Computed values

Ag$_4$MgBeSi$_2$Se$_8$ in P$\bar{4}$ | r²SCAN | net magnetic moment μ 0.00 μB/atom
YRuBeB in Pna2$_1$, (011) face | r²SCAN (remark: may be polar) | surface energy 1.90 J/m2
Cs2KBi in P63/mmc | HSE06+D3 | net magnetic moment μ 0.00 μB/atom
Sc$_3$Al$_5$O$_{12}$ in Ia$\bar{3}$d | HSE | calculated electronic band gap 5.84 eV
Zr2Nb2In in P4/nmm | GGA-PBEsol | volumetric mass density 7.97 g cm⁻³ | DOS at E$_F$ 0.95 per eV per atom
Fe2P-type Mn2P in P-62m | r²SCAN | volumetric mass density 6.26 g cm⁻³ | E$_{hull}$ (compound itself excluded from the hull) 13 meV per atom | E$_{coh}$ per atom 3.82 eV atom⁻¹ | DOS at E$_F$ 0.48 per eV per atom [expt.: density = 6.333 g/cm³ (X-ray)]
Ba$_3$Hf$_2$TiS$_9$ in P6$_3$/mmc, (11$\bar{2}$3) face | r²SCAN | surface energy 0.58 J/m2
zircon-type scandium(III) phosphate | DD-r²SCANH | calculated electronic band gap 8.23 eV [expt.: optical gap = 7.5 eV (powder, exciton peak in VUV luminescence excitation spectrum)]
vanadium dioxychloride in Pnma, (100) face | r²SCAN+rVV10 | ionization energy 8.45 eV
In$_2$Ti$_2$O$_7$ in Fd$\bar{3}$m, (110) face | r²SCAN (remark: perhaps lowered by a distortion) | surface energy 1.04 J/m2
Sr$_2$Sn$_2$V$_4$WMoO$_{22}$ in P1 | r²SCAN | calculated electronic band gap 3.01 eV
GeTe in Cmc21, (010) surface | r²SCAN+D4 | ionization energy 4.87 eV
Pt6Si5 in P21/m, (20-1) surface | r²SCAN | work function 4.93 eV
Lu$_5$Co$_3$ in P4/ncc | r²SCAN | ΔH$_f$ -0.08 eV atom⁻¹
Al$_2$SiO$_5$ in Cmc2$_1$ | r²SCAN | rigidity modulus 41 GPa | Young's modulus E 107 GPa [expt.: Al2SiO5 (sillimanite, Pnma): shear modulus = 91.5 GPa (298 K, Voigt-Reuss-Hill average), Young's modulus = 235.9 GPa]
MnCoP4 in P21212 | HSE | calculated direct band gap 0.38 eV
Mn(BF$_4$)F in C2/c | r²SCAN+U | net magnetic moment μ 0.00 μB/atom
Ta$_2$OsC$_3$ in P$\bar{6}$2m | r²SCAN | calculated electronic band gap 0.00 eV
aluminium trifluoride in P6$_3$22, temperature: 300 | r²SCAN | largest principal value of the r2SCAN BTE lattice thermal conductivity tensor at room temperature 32.05 W/(m K) | r2SCAN-BTE orientationally averaged lattice thermal conductivity at room temperature in the isotopically pure limit 23.83 W/(m K) | four-phonon scattering fraction for heat-carrying modes at room temperature from the Boltzmann transport equation with r2SCAN 4.3 % | cutoff MFP giving half of the total lattice thermal conductivity at room temperature by the BTE with the r2SCAN meta-GGA 40.3 nm | phononic thermal conductivity κ$_{ph}$ parallel to the crystallographic a axis at room temperature from the BTE at the r2SCAN level 19.72 W/(m K) | component of the lattice thermal conductivity tensor along b at room temperature (DFT-r2SCAN, BTE) 19.72 W/(m K) [expt.: AlF3 (phase not stated): thermal conductivity = 0.31 W/(m K) (cross-plane, 0.194-0.544 um film on sapphire)]
BaLa2PtO5 in P4/mbm | r²SCAN | ΔH$_f$ -2.90 eV atom⁻¹
V4PtAu5N2 in P-6m2, (0001) surface | r²SCAN | surface energy 0.81 J/m2
RuBeSi in Fdd2, (010) surface | r²SCAN | work function 4.55 eV
SrCa$_3$Al$_4$Si$_4$ in P$\bar{6}$m2 | r²SCAN | net magnetic moment μ 0.00 μB/atom
NbV$_3$O$_4$(PO$_4$)$_4$ in I4 | r²SCAN+U | rigidity modulus 44 GPa | Young's modulus E 101 GPa
HfNb3C4 in P-3m1, (10-12) surface | GGA-PBEsol | work function 4.86 eV
Li$_3$PbBi$_3$Te$_7$ in R3 | HSE | calculated electronic band gap 1.42 eV
CaGd$_2$BeAl$_2$Si$_2$O$_{12}$ in I4$_1$/acd | HSE | calculated electronic band gap 5.32 eV
WReSi4 in P4/mmm | a learned potential, on a structure that the potential relaxed and DFT didn't | V$_{MLIP}$ (MLIP-relaxed geometry, not DFT-relaxed) 13.21 Å³/atom | MLIP formation energy (MLIP-relaxed structure, no DFT relaxation) -0.232 eV atom⁻¹ | MLIP energy above competing phases (MLIP-relaxed structure, no DFT relaxation) 92 meV per atom
titanium nitride fluoride in P4/nmm | HSE | calculated direct band gap 2.24 eV
K2NaNi3O6 in P-1, temperature: 300 | Boltzmann equation in PET-OMat, on a structure that the potential relaxed and DFT didn't | isotropic average of the lattice thermal conductivity κ$_l$ at room temperature from MLP-based BTE calculations 2.00 W/(m K) | MLIP-BTE lattice thermal conductivity κ$_L$ in the best-conducting direction at room temperature 4.18 W/(m K) | smallest principal value of the MLIP-based BTE lattice thermal conductivity tensor at room temperature 0.72 W/(m K) | lattice thermal conductivity anisotropy ratio κ$_{max}$/κ$_{min}$ at room temperature (BTE, machine-learned potential) 5.82 | average isotopically pure lattice thermal conductivity at room temperature (BTE, machine-learning potential) 2.01 W/(m K) | phonon ⟨Γ/ω⟩ at room temperature (MLIP, BTE) 3.40 %
ScAl2B6 in P6/mmm, spin-orbit: if heavy | r²SCAN | r2SCAN resistivity of a square wire of width 8 nm at room temperature, including any spin-orbit correction 18.1 μΩ-cm
beta-trimagnesium diarsenide in P$\bar{3}$m1 | r²SCAN+rVV10 | mean atomic volume 21.0 Å³/atom [expt.: Mg3As2 (Pn-3m): volume = 22.70 Å³/atom (diffraction)]